GeSc<sub>2</sub>Te<sub>4</sub> (R3m, No. 160) was studied in vdW-DF3-opt1 (remark: doubtful: it includes the strain energy of another functional's geometry), where its formation energy per atom equals -0.87 eV/atom.

Within MGGAC, BaSnS<sub>3</sub> (R-3c, No. 167) is found to have a calculated E<sub>gap</sub> of 0.70 eV.

Within PBEsol, ZrNi<sub>6</sub>P<sub>4</sub> (P-6m2, No. 187) is found to have a frequency of the lowest Γ-point optical mode (negative values denote imaginary frequencies) of 85.48 cm⁻¹, an ab-plane electron-phonon resistivity at room temperature of 76.73 μΩ·cm, a c-axis electron-phonon resistivity at room temperature of 40.92 μΩ·cm, an electron-phonon coupling strength λ of 0.445 and an electron mean free path (EMFP) at room temperature of 3.146 nm.

Cu<sub>2</sub>CdSnSeTe<sub>3</sub> (Cm, No. 8) (+1.5% [010] uniaxial strain) was studied in r2SCAN, where its frequency of the lowest Γ-point optical mode (negative values denote imaginary frequencies) equals 45.09 cm⁻¹.

BaZn<sub>3</sub>O<sub>4</sub> (Cmmm, No. 65) was studied in PBEsol, where its V/N equals 15.3 Å3/atom.

Within PBEsol, Ga<sub>2</sub>SSe<sub>2</sub> (Imm2, No. 44) is found to have a Debye temperature Θ<sub>D</sub> from the average sound velocity of 247.4 K.

chalcopyrite CdSiAs2 (I-42d) (-1% biaxial strain in the (100) plane) was studied in PBEsol, where its strain energy E<sub>s</sub> equals 1.407 meV/atom and its avg. in-plane stress (+ = tension) equals -0.962 GPa.

Pd<sub>9</sub>CdIn<sub>2</sub> (P-3m1, No. 164) was studied in revTPSS (remark: doubtful: it includes the strain energy of another functional's geometry), where its enthalpy of mixing ΔH<sub>mix</sub> from the Pm-3m end members Pd<sub>3</sub>In and Pd<sub>3</sub>Cd equals 1.430 meV/atom.

Within rVV10, SnGe<sub>3</sub>SeTe<sub>3</sub> (Pm, No. 6) is found to have a frequency of the lowest Γ-point optical mode (negative values denote imaginary frequencies) of 17.26 cm⁻¹.

Within r²SCAN+D3(BJ), Hf<sub>2</sub>Se<sub>3</sub>Te (P3m1, No. 156) (-2.25% strain along the [1-100] axis, no transverse cell relaxation) is found to have a frequency of the lowest Γ-point optical mode (negative values denote imaginary frequencies) of 20.69 cm⁻¹.

VPd<sub>2</sub>Pt (P4/mmm, No. 123) was studied in HISS, where its V/N equals 14.8 Å3/atom.

Experimentally, unstrained InSe (hexagonal layered) has a smallest direct gap of 1.4 eV. monoclinic InSe (shear strain of +3.38% between the [010] and [100] directions) was studied in r²SCAN50, where its calculated direct band gap equals 4.086 eV.

NiSiP<sub>2</sub> (P-4m2, No. 115) was studied in r2SCAN, where its V/N equals 16.7 Å3/atom.

Si4GeSn3 (Pmm2) (-0.8% biaxial strain in the (010) plane) was studied in PBEsol (remark: without LO-TO splitting), where its maximum zone-center phonon frequency (no LO-TO splitting) equals 428 cm⁻¹.

Experiment gives TiAg (P4/mmm) a volume of 17.17 Å³/atom (diffraction). TiAg (P4/mmm) was studied in EAM (force field), where its V/N equals 17.7 Å3/atom.

Be<sub>2</sub>Mg<sub>2</sub>Se<sub>3</sub>Te (R3m, No. 160) (+2% [1-100] uniaxial strain) was studied in PBEsol, where its V/N equals 22.9 Å3/atom.

ZnVN<sub>2</sub> (R-3m, No. 166) (lattice fixed to that of MgVN<sub>2</sub>) was studied in r2SCAN, where its nearest-neighbor distance averaged over all atoms equals 2.059 angstrom and its ⟨d<sub>NN</sub>⟩ (Zn site, 6-fold coordination) equals 2.154 angstrom.

Mo<sub>2</sub>RhNi (Pmmm, No. 47) was studied in HSE06, where its formation energy per atom equals -0.04 eV/atom.

As<sub>4</sub>O<sub>2</sub>SeS<sub>3</sub> (P1, No. 1) was studied in rMGGAC, where its electron effective mass m* equals 0.37 m_0.

Within HSE12s+SOC, ScHfN2 (P63/mmc) (remark: doubtful: it includes the strain energy of another functional's geometry) is found to have a relative energy vs. the P4/mmm polymorph of 92.75 meV/atom.

Within PBEsol, HfTiB4 (P6/mmm) (1 + 1 superlattice) is found to have a calculated E<sub>gap</sub> of 0.00 eV.

ZrTiPd (P4/mmm, No. 123) was studied in SevenNet-l3i5 (machine-learned potential), where its V/N equals 18.2 Å3/atom.

antiperovskite Ti<sub>3</sub>InN (+1.5% [001] uniaxial strain) was studied in SG4, where its frequency of the lowest Γ-point optical mode (negative values denote imaginary frequencies) equals 170.2 cm⁻¹.

Within r2SCAN, Zr4CN (Cmmm) (-1% biaxial strain in the (010) plane) (remark: without LO-TO splitting) is found to have a maximum zone-center phonon frequency (no LO-TO splitting) of 595 cm⁻¹.

ZnSiAs2 (R3m) (-1% biaxial strain in the (11-20) plane) was studied in r2SCAN (remark: without LO-TO splitting), where its maximum zone-center phonon frequency (no LO-TO splitting) equals 446 cm⁻¹.

Within PET-OMAD-S (machine-learned potential), Ga<sub>2</sub>AlSbTe<sub>3</sub> (Cm, No. 8) (lattice fixed to that of Ga<sub>2</sub>AlAsTe<sub>3</sub>) is found to have a frequency of the lowest Γ-point optical mode (negative values denote imaginary frequencies) of 28.06 cm⁻¹.

MgAl<sub>2</sub>O<sub>4</sub> (Cmcm, No. 63) (+1% [001] uniaxial strain) was studied in evGW0@r²SCAN, where its calculated E<sub>gap</sub> equals 8.55 eV.

Within PBEsol, YPd2Al3 (P6/mmm) is found to have a DOS within ~0.2 eV of E<sub>F</sub> of 0.399 states/eV per atom, a polycrystalline shear modulus in the Voigt-Reuss-Hill approximation of 70.91 GPa, a Hill-averaged Young's modulus of 178.6 GPa, a second-order elastic constant C<sub>11</sub> of 202.0 GPa, a second-order elastic constant C<sub>12</sub> of 70.87 GPa and a second-order elastic constant C<sub>13</sub> of 78.53 GPa.

Ga<sub>2</sub>GeS (I-42d, No. 122) was studied in PBEsol, where its electron effective mass m* equals 0.06 m_0.

Within r2SCAN, Ba3Sc2Cu2O5S2 (I4/mmm) (-2.25% uniaxial strain along [001]) is found to have a frequency of the lowest Γ-point optical mode (negative values denote imaginary frequencies) of 43.81 cm⁻¹, a relative permittivity ε<sub>r</sub> (electronic contribution, averaged over directions) of 5.377 and a polarization-averaged long-wavelength refractive index of 2.319.

Within r2SCAN, HfNbO4 (I-4m2) is found to have a lattice parameter a of 3.979 angstrom, a lattice parameter c of 10.33 angstrom, a theoretical density of 6.814 g/cc, a nearest-neighbor distance averaged over all atoms of 2.046 angstrom, a distance from hafnium to the closest atom in its first coordination shell of 2.052 angstrom and a largest Hf–ligand distance in the first coordination shell of 2.130 angstrom.

Within HSE06, Cd<sub>3</sub>Zn<sub>2</sub>Se<sub>2</sub>Te<sub>3</sub> (R3m, No. 160) (+1.5% (0001) biaxial strain) is found to have a lattice parameter a of 4.468 angstrom, a lattice parameter c of 53.42 angstrom, a theoretical density of 5.441 g/cc, a nearest-neighbor distance averaged over all atoms of 2.650 angstrom, a distance from selenium to the closest atom in its first coordination shell of 2.470 angstrom and a largest Se–ligand distance in the first coordination shell of 2.706 angstrom.